First-principles data

formula, symmetry, system, functional, result, experimental value
Rb2NaLiS2, "P-4m2, no. 115", -, DFT-r2SCAN, calculated E_g (direct) 3.291 eV, -
Mg2Hg2ZnS5, "R3m, no. 160", under biaxial strain of -0.75% in the (11-20) plane, DFT-HSE06, calculated E_g (direct) 1.493 eV; strain energy per atom 0.815 meV per atom; ⟨σ_∥⟩ (tension positive) -0.742 GPa, -
Ag2Ga2Se3Te, "C2, no. 5", -, LAK, calculated E_g (direct) 1.135 eV, -
BeZnTe2, "P-4m2, no. 115", -, WC, calculated E_g (direct) 2.054 eV, -
ordered Mg0.5Zn0.5O, "Pmn2_1, no. 31", under biaxial strain of +1.6% in the (001) plane, DFT-HSE06, calculated E_g (direct) 3.498 eV, "Mg0.5Zn0.5O (alloy, P63mc): band gap 4.5 eV (film)"
SrSnS2, "Cm, no. 8", keeping the SrSnSe2 lattice, DFT-HSE06, calculated E_g (direct) 1.380 eV, -
theta-Al2O3, -, -, LMBJ, calculated E_g (direct) 7.055 eV, "Al2O3 (hR10, R-3c): band gap 8.7 eV (ceramic, >99% purity)"
ordered Bi2Se0.5Te2.5, "R-3m, no. 166", uniaxial strain ∥ [1-100]: -0.8%, rVV10, calculated E_g (direct) 0.175 eV, -
Tl2AlH5, "P4/mmm, no. 123", -, HSE12, calculated E_g (direct) 2.175 eV; harmonic average of the effective mass of holes over crystal directions 0.371 m0, -
Cd3HgTe4, R3m, +1.5% uniaxial strain along [1-100], DFT-HSE06, calculated E_g (direct) 0.856 eV; strain energy per atom 1.053 meV per atom; tension-positive uniaxial stress 0.642 GPa, "Cd0.75Hg0.25Te (alloy, F-43m): optical gap 1.03 eV (film, electrodeposited, annealed at 300 C, optical absorption)"
Rb2AuH5, "I4mm, no. 107", "+3.6% biaxial strain in (001), no Poisson relaxation", GW (G0W0@r2SCAN), calculated E_g (direct) 3.842 eV, -
In5GaSe3S3, "P3m1, no. 156", under biaxial strain of +0.75% in the (0001) plane, HSE06+D3(BJ), calculated E_g (direct) 1.211 eV; strain energy per atom 0.919 meV per atom; ⟨σ_∥⟩ (tension positive) 0.747 GPa, -
delafossite CuGaO2, "R-3m, no. 166", -, DFT-PBEsol, calculated E_g (direct) 1.714 eV, "CuGaO2 (Pna21): band gap 1.47 eV (powder, diffuse reflectance absorption edge)"
PbO2, "I4_1/amd, no. 141", -, r2SCAN+SOC, calculated E_g (direct) 0.553 eV, -
AlBP2, "R3m, no. 160", shear strain of +1.2% between the [1-100] and [0001] directions, B3LYP, calculated E_g (direct) 2.870 eV, -
Cd2Be2S3Se, "Amm2, no. 38", P = 7.5 GPa, DFT-r2SCAN, calculated E_g (direct) 2.213 eV, -
SrO, "P6_3/mmc, no. 194", -, DFT-HSE06, calculated E_g (direct) 4.005 eV, "SrO (Fm-3m): smallest direct gap 5.79 eV (at X, at an unstated temperature, by optical measurements, on a single crystal)"
Cs2K2OI2, "I4/mmm, no. 139", -, WC, calculated E_g (direct) 1.561 eV, -
SiO2, "C2, no. 5", under biaxial strain of -1.6% in the (010) plane, GW (G0W0@HSE06), calculated E_g (direct) 9.306 eV, "unstrained SiO2 (P42/mnm): optical gap 8.75 eV (single crystal, 290 K, optical absorption threshold)"
half-Heusler TaFeSb, F-43m, +2.4% biaxial strain in the (111) plane, DFT-HSE06, calculated E_g (direct) 2.366 eV, -
AgAlSe2, "P-4m2, no. 115", -, DFT-HSE06, calculated E_g (direct) 1.833 eV, AgAlSe2 (I-42d): band gap 2.55 eV
Pb5SSe3Te, "I4mm, no. 107", -, DFT-HSE06, calculated E_g (direct) 0.868 eV, -
Al5C3N, "P6_3mc, no. 186", -, GW (G0W0@HSE06), calculated E_g (direct) 2.687 eV, -
Ca4AsPO, "I4mm, no. 107", -, DFT-HSE06, calculated E_g (direct) 2.256 eV; harmonic average of the effective mass of holes over crystal directions 0.388 m0, -
B8 BaO, -, under biaxial strain of -3% in the (11-20) plane, DFT-HSE06, calculated E_g (direct) 3.769 eV; strain energy per atom 15.61 meV per atom; ⟨σ_∥⟩ (tension positive) -4.068 GPa, "unstrained BaO (NaCl type, Fm-3m): smallest direct gap 3.98 eV (single crystal, 2 K, direct gap at X point)"
Sn5SiAs6, Cm, -, HISS, calculated E_g (direct) 0.946 eV, -
Au2AsPO8, C2, "+3.6% uniaxial strain along [010], other dimensions held", DD-RSH-CAM, calculated E_g (direct) 5.369 eV, -
SnSi2Ge3, "Cm, no. 8", -, DFT (LDA), calculated E_g (direct) 0.523 eV, -
Sr2AgCuS4, "C2/m, no. 12", -, DFT-r2SCAN, calculated E_g (direct) 0.718 eV, -
RbKAu2SeS, "Amm2, no. 38", under biaxial strain of +0.5% in the (001) plane, DFT-HSE06, calculated E_g (direct) 3.103 eV, -
CsRbLiInH6, "P3m1, no. 156", -, DFT-HSE06, calculated E_g (direct) 2.734 eV, -
HfSnO4, Cmmm, +0.5% biaxial strain in the (001) plane, DFT-HSE06, calculated E_g (direct) 4.072 eV, -